First-principles data

Crystal  Space group  System  Functional  Remark  Result  observed
monoclinic AgCsS₃  #15  ε_biax = +1% in the (001) plane  HSE06  -  electron effective mass 0.57 m_e  -
hexagonal AgLuO₂  #194  shear strain of +2.25% between the [0001] and [1-100] directions  HSE06  -  mean distance to the nearest neighbour 2.111 Å; shortest distance from Lu to its first shell of neighbours 2.243 Å; longest distance from Lu to its first shell of neighbours 2.243 Å  -
trigonal Cu₅NiMn₄  #156  -  MACE-MPA-0 (machine-learned potential)  not the ground state  volume 12 Å³/atom  -
monoclinic Pd₆Pt₂Fe  #12  shear strain of +4.5% between the [001] and [010] directions  PBEsol  -  magnetic moment 0.5 μB/atom  -
rhombohedral PbBaPCl  #160  -  PBEsol  -  static dielectric constant 12  -
tetragonal Ga₂Cu₂La  #129  -  HSE06  -  density of states within about 0.2 eV of the Fermi level 0.514 states/eV per atom  -
B2 AlNi  -  -  PBEsol  -  density of states within about 0.2 eV of the Fermi level 0.417 states/eV per atom; mean Fermi velocity 7.295 10⁵ m/s; shear modulus (Hill average) 77.70 GPa; Young's modulus (Hill average) 202.8 GPa; elastic constant C11 221.4 GPa; elastic constant C12 148.8 GPa  shear modulus = 71.5 GPa (polycrystal, 295 K), Young's modulus = 206 GPa (B2), C11 = 199 GPa, C12 = 135.4 GPa (single crystal)
orthorhombic Ir₃Mn  #63  -  SevenNet-l3i5 (machine-learned potential)  -  volume 14 Å³/atom  -
triclinic CuAg₂PO₄  #1  ε_[001] = -0.8%, uniaxial  PBEsol  -  hole mass (harmonic mean over directions) 2.319 m_e; energy relative to the unstrained cell 0.207 meV/atom; uniaxial stress, positive in tension -0.517 GPa  -
C8H32N4O16P4  I-4  at 4 GPa  SevenNet-l3i5+D3(BJ) (machine-learned potential)  -  lowest optical phonon at the zone centre (negative if imaginary) 55.84 cm⁻¹  -
hexagonal In₂Lu  #191  -  SCAN+rVV10  -  density of states within about 0.2 eV of the Fermi level 0.361 states/eV per atom; mean Fermi velocity 7.038 10⁵ m/s  -
NaRb2Ag3BiSb  R3m  -  PET-OMat-S (machine-learned potential)  -  volume 36 Å³/atom  -
monoclinic URbO₃Cl  #11  ε_[100] = +1%, uniaxial  r2SCAN  -  volume 21 Å³/atom  unstrained URbO3Cl (P21/m): volume = 20.88 Å³/atom (296 K, diffraction)
C8H28F10N4O2Ti2  P21/c  at 2.5 GPa  PBEsol  not the ground state; doubtful  computed band gap 0.4 eV  -
monoclinic Ir₂Ru₃Si₅  #12  -  r2SCAN  -  volume 13 Å³/atom  -
monoclinic Li₃POSe₃  #8  -  HSE06  -  computed band gap 3.2 eV  -
tetragonal CuPdHf  #107  ε_biax = -1.5% in the (110) plane  PBEsol  -  density of states within about 0.2 eV of the Fermi level 0.391 states/eV per atom; mean Fermi velocity 4.993 10⁵ m/s; energy relative to the unstrained cell 8.715 meV/atom; mean in-plane stress, positive in tension -6.139 GPa  -
monoclinic ordered Y₃Sc₀.₅Al₀.₅N₄  #10  -  SOGGA11-X  -  computed band gap 2.9 eV  -
rhombohedral Ga₂B₂P₃Sb  #160  -  HSE06  doubtful  electron effective mass 0.34 m_e  -
orthorhombic Ta₂CuO₆  #65  -  SevenNet-l3i5 (machine-learned potential)  -  energy relative to the P42/mnm order 34.66 meV/atom  -
monoclinic C₇H₅ClO₂  #4  -  MS-PBEl  doubtful: it includes the strain energy of another functional's geometry  formation energy -0.2 eV/atom  -
orthorhombic ZnRh₃  #44  -  PET-MAD-S 1.6 (machine-learned potential)  -  volume 14 Å³/atom  -
monoclinic C₈H₄N₂  #14  0.5 GPa  HSE06+D3  -  computed band gap 4.2 eV  -
ilmenite-type SnCaO₃  -  -  HSE06+BSE  -  refractive index at 589 nm with excitons 2.011  -